According to r2SCAN, Pd4PtAg4 in I4/mmm (-1% uniaxial deformation along [001]) has a lattice constant a of 8.582 Å, a lattice constant c of 3.874 Å, a density of 12.25 g/cm³, a mean distance to the nearest neighbour of 2.788 Å, a shortest distance from Ag to its first shell of neighbours of 2.788 Å and a longest distance from Ag to its first shell of neighbours of 2.910 Å.
At the r2SCAN level, MgZnTe2 in P-4m2 (-2.4% uniaxial strain along [001]) shows a lattice constant a of 4.471 Å, a lattice constant c of 6.185 Å, a density of 4.631 g/cm³, a mean distance to the nearest neighbour of 2.694 Å, a shortest distance from Te to its first shell of neighbours of 2.669 Å and a longest distance from Te to its first shell of neighbours of 2.769 Å.
According to r2SCAN+D3(BJ), HgGaBr4 in P-1 (pressure: 1.5 GPa) has a lattice constant a of 6.518 Å, a lattice constant b of 6.522 Å, a lattice constant c of 9.558 Å, a density of 5.706 g/cm³, a mean distance to the nearest neighbour of 2.368 Å and a shortest distance from Hg to its first shell of neighbours of 2.566 Å.
At the r2SCAN level, Rh2Ni2Mg3In in Fmmm shows a lattice constant a of 6.256 Å, a lattice constant b of 8.580 Å, a lattice constant c of 8.709 Å, a density of 7.260 g/cm³, a mean distance to the nearest neighbour of 2.655 Å and a shortest distance from Rh to its first shell of neighbours of 2.655 Å.
At the r2SCAN level, Rh2O3(II)-type In2O3 (+0.75% uniaxial deformation along [010]) shows a lattice constant a of 7.950 Å, a lattice constant b of 5.557 Å, a lattice constant c of 5.601 Å, a density of 7.451 g/cm³, a mean distance to the nearest neighbour of 2.143 Å and a shortest distance from O to its first shell of neighbours of 2.137 Å. In the lab, In2O3 (Pbcn) shows a = 7.929, b = 5.482, c = 5.59 Å (powder, on the paper's own axes). In the lab, unstrained In2O3 (cubic, Ia-3) shows a density of 7.18 g/cm³ (298 K).
According to r2SCAN, InAl2As3 in Imm2 has a lattice constant a of 4.107 Å, a lattice constant b of 12.32 Å, a lattice constant c of 5.819 Å, a density of 4.438 g/cm³, a mean distance to the nearest neighbour of 2.480 Å and a shortest distance from As to its first shell of neighbours of 2.450 Å.
At the r2SCAN level, Pb3Sn2S3Se2 in R3m (pressure: 0.5 GPa) shows a lattice constant a of 4.224 Å, a lattice constant c of 51.79 Å, a density of 6.931 g/cm³ and a change in volume of -0.845 %.
According to r2SCAN, C49 TiSi2 (under biaxial strain of -2% in the (100) plane) has a lattice constant a of 3.570 Å, a lattice constant b of 13.24 Å, a lattice constant c of 3.493 Å, a density of 4.184 g/cm³, a mean distance to the nearest neighbour of 2.474 Å and a shortest distance from Ti to its first shell of neighbours of 2.558 Å. In experiments on TiSi2 (Cmcm), a = 3.55, b = 13.49, c = 3.55 Å (film, X-ray diffraction, on the paper's own axes). In experiments on unstrained TiSi2 (C49, Cmcm), the density is 3.9 g/cm³.
At the HSE06 level, Sr2Bi2O7 in Imma (-1.6% uniaxial deformation along [001]) shows a lattice constant a of 7.792 Å, a lattice constant b of 10.84 Å, a lattice constant c of 7.745 Å, a density of 7.159 g/cm³, a mean distance to the nearest neighbour of 2.133 Å and a shortest distance from O to its first shell of neighbours of 2.025 Å.
According to r2SCAN, half-Heusler TiPtGe (+1% uniaxial deformation along [111]) has a lattice constant a of 5.959 Å, a density of 9.908 g/cm³, a mean distance to the nearest neighbour of 2.576 Å, a shortest distance from Ge to its first shell of neighbours of 2.577 Å, a longest distance from Ge to its first shell of neighbours of 2.592 Å and a mean transverse strain of -0.271 %. As measured, unstrained TiPtGe (F-43m) has a = 5.935 Å (powder, diffraction).
According to HSE06+D3, HgAlSCl in P3m1 has a lattice constant a of 3.617 Å, a lattice constant c of 9.721 Å, a density of 4.449 g/cm³ and a mean distance to the nearest neighbour of 2.515 Å.
According to r2SCAN, HfWSi in Fmmm has a lattice constant a of 5.088 Å, a lattice constant b of 8.471 Å, a lattice constant c of 8.924 Å, a density of 13.48 g/cm³ and a mean distance to the nearest neighbour of 2.605 Å.
According to PBEsol, CeScSi in I4/mmm (under biaxial strain of -3% in the (001) plane) has a lattice constant a of 4.049 Å, a lattice constant c of 15.86 Å, a density of 5.443 g/cm³, a mean distance to the nearest neighbour of 2.876 Å, a shortest distance from Si to its first shell of neighbours of 2.806 Å and a longest distance from Si to its first shell of neighbours of 3.095 Å. Experiment gives unstrained CeScSi (I4/mmm) a = 4.3, c = 15.8 Å (single crystal, single-crystal X-ray photographs).
At the r2SCAN level, Rb2AgAuTe2 in P-6m2 shows a lattice constant a of 4.771 Å, a lattice constant c of 10.41 Å, a density of 5.915 g/cm³ and a mean distance to the nearest neighbour of 3.099 Å.
According to r2SCAN, AgZnInSe3 in Cm has a lattice constant a of 13.93 Å, a lattice constant b of 4.155 Å, a lattice constant c of 6.018 Å, a density of 5.549 g/cm³, a mean distance to the nearest neighbour of 2.500 Å and a mean distance from Se to its 4 nearest neighbours of 2.575 Å.
At the r2SCAN level, hexagonal-diamond Ge in P63/mmc (+1% uniaxial strain along [1-100]) shows a lattice constant a of 4.023 Å, a lattice constant c of 6.593 Å, a density of 5.251 g/cm³, a mean distance to the nearest neighbour of 2.456 Å, a shortest distance from Ge to its first shell of neighbours of 2.456 Å and a longest distance from Ge to its first shell of neighbours of 2.470 Å. Experimentally, Ge (P63/mmc) has a = 3.986, c = 6.577 Å (nanostructure, synchrotron X-ray diffraction). Experimentally, unstrained Ge (cubic, Fd-3m) has a density of 5.323 g/cm³ (298 K).
According to HSE06, BaMgO2 in P4/nmm has a lattice constant a of 3.927 Å, a lattice constant c of 7.787 Å, a density of 5.356 g/cm³, a mean distance to the nearest neighbour of 2.185 Å, a shortest distance from Mg to its first shell of neighbours of 2.028 Å and a longest distance from Mg to its first shell of neighbours of 2.058 Å.
At the r2SCAN level, Hf2TaNb3N6 in R32 shows a lattice constant a of 5.221 Å, a lattice constant c of 16.68 Å, a density of 11.39 g/cm³ and a mean distance to the nearest neighbour of 2.213 Å.
At the r2SCAN+D3(BJ) level, SnPt2Se6 in P-3m1 (under biaxial strain of +1% in the (0001) plane) shows a lattice constant a of 3.794 Å, a lattice constant c of 16.50 Å, a density of 7.936 g/cm³, a mean distance to the nearest neighbour of 2.586 Å, a shortest distance from Se to its first shell of neighbours of 2.524 Å and a longest distance from Se to its first shell of neighbours of 2.705 Å.
At the r2SCAN level, MgZnCd2Te4 in Cm shows a lattice constant a of 15.08 Å, a lattice constant b of 4.531 Å, a lattice constant c of 7.871 Å, a density of 5.172 g/cm³, a mean distance to the nearest neighbour of 2.734 Å and a β of the conventional cell of 99.89 °.
At the r2SCAN level, FeCoSi2 in P4/mmm shows a lattice constant a of 3.888 Å, a lattice constant c of 2.732 Å, a density of 6.876 g/cm³ and a mean distance to the nearest neighbour of 2.376 Å.
According to r2SCAN, AlGa3GeO8 in Cm has a lattice constant a of 12.06 Å, a lattice constant b of 2.973 Å, a lattice constant c of 9.345 Å, a density of 5.288 g/cm³, a mean distance to the nearest neighbour of 1.845 Å and a β of the conventional cell of 125.1 °.
At the r2SCAN level, Mg2Si in Fm-3m shows a lattice constant a of 6.338 Å, a density of 2.001 g/cm³ and a mean distance to the nearest neighbour of 2.744 Å. Experimentally, it has a = 6.338 Å (cubic) and a density of 1.94 g/cm³ (300 K).
At the HSE06 level, BeCdSi2As4 in I-4 (-1.5% uniaxial deformation along [001]) shows a lattice constant a of 5.618 Å, a lattice constant c of 10.76 Å, a density of 4.667 g/cm³, a mean distance to the nearest neighbour of 2.353 Å, a shortest distance from Si to its first shell of neighbours of 2.350 Å and a longest distance from Si to its first shell of neighbours of 2.382 Å.
At the HSE06 level, Rb3K3TeS2Se3 in R3 (+1.5% uniaxial deformation along [1-100]) shows a lattice constant a of 9.283 Å, a lattice constant c of 18.52 Å, a density of 2.925 g/cm³, a mean distance to the nearest neighbour of 2.875 Å, a shortest distance from Rb to its first shell of neighbours of 3.513 Å and a longest distance from Rb to its first shell of neighbours of 4.504 Å.
At the HSE06 level, CsLiSnBr4Cl2 in C2 shows a lattice constant a of 6.824 Å, a lattice constant b of 11.99 Å, a lattice constant c of 8.047 Å, a density of 3.276 g/cm³, a mean distance to the nearest neighbour of 2.649 Å and a β of the conventional cell of 92.35 °.
According to HSE06, ScAlN2 in P4/mmm (-1.2% biaxial strain in the (001) plane) has a lattice constant a of 3.007 Å, a lattice constant c of 4.349 Å, a density of 4.221 g/cm³, a mean distance to the nearest neighbour of 2.126 Å, a shortest distance from Sc to its first shell of neighbours of 2.126 Å and a longest distance from Sc to its first shell of neighbours of 2.174 Å.
According to HSE06, LiAlTe2 in P3m1 has a lattice constant a of 4.047 Å, a lattice constant c of 7.400 Å, a density of 4.573 g/cm³, a mean distance to the nearest neighbour of 2.756 Å and a mean distance from Li to its 4 nearest neighbours of 2.792 Å.
At the r2SCAN level, HfMoSn2S8 in C2/m (under biaxial strain of +1.5% in the (010) plane) shows a lattice constant a of 12.80 Å, a lattice constant b of 7.354 Å, a lattice constant c of 7.194 Å, a density of 4.505 g/cm³, a mean distance to the nearest neighbour of 2.491 Å and a shortest distance from Sn to its first shell of neighbours of 2.578 Å.
According to r2SCAN, fluorite-type PtGa2 in Fm-3m has a lattice constant a of 5.933 Å, a density of 10.64 g/cm³, a mean distance to the nearest neighbour of 2.569 Å, a shortest distance from Pt to its first shell of neighbours of 2.569 Å and a longest distance from Pt to its first shell of neighbours of 2.569 Å. Experiment gives it a = 5.911 Å (fluorite).
According to r2SCAN, In4GaP2Sb3 in R3m (under biaxial strain of -1% in the (0001) plane) has a lattice constant a of 4.347 Å, a lattice constant c of 54.23 Å, a density of 5.367 g/cm³, a mean distance to the nearest neighbour of 2.615 Å, a shortest distance from Sb to its first shell of neighbours of 2.663 Å and a longest distance from Sb to its first shell of neighbours of 2.831 Å.
According to r2SCAN+rVV10, Bi2Te3-type In2Te3 in R-3m has a lattice constant a of 4.268 Å, a lattice constant c of 29.36 Å, a density of 6.588 g/cm³ and a mean distance to the nearest neighbour of 2.932 Å. In experiments on it, a = 4.27, c = 29.65 Å (tetradymite type, high-pressure phase). In experiments on In2Te3 (α, F-43m), the density is 5.79 g/cm³ (300 K).